Simulation summary

MS-PBEl run on AgBaSrZn in F4̄3m finished: calculated bandgap energy = 0.00 eV
DFT-r2SCAN run on Al₂BGaP₄ in R3m, +2.4% biaxial strain in the (0001) plane, other dimensions held finished: mean NN distance = 2.246 Å, smallest first-neighbour distance of aluminum = 2.352 Å, longest Al bond length in the first coordination shell = 2.388 Å
DFT-PBEsol run on GaLuNa₂S₄ in I4̄ finished: ε(0) = 7.5
HSE06+D3(BJ) run on ordered Hf₀.₅Zr₀.₅SeTe in C2/m finished: wavenumber of the lowest-lying optical phonon at the Brillouin zone centre (negative if imaginary) = 55.70 1/cm
DFT-HSE06 run on half-Heusler AsCdNa finished: calculated Eg (direct) = 0.246 eV
DFT-r2SCAN run on GaPd₆Y in P4/mmm finished: resistivity ρ at 300 K = 28.7 micro-ohm cm
AM05 run on Ge₂Sc in Cmcm, -1% biaxial strain in the (001) plane finished: calculated bandgap energy = 0.00 eV [experimental value: unstrained Ge2Sc (Cmcm): band gap 0 eV (a metal, no gap)]
SCAN run on CoV in Pm3̄m finished: total magnetic moment per atom = 0.99 μB per atom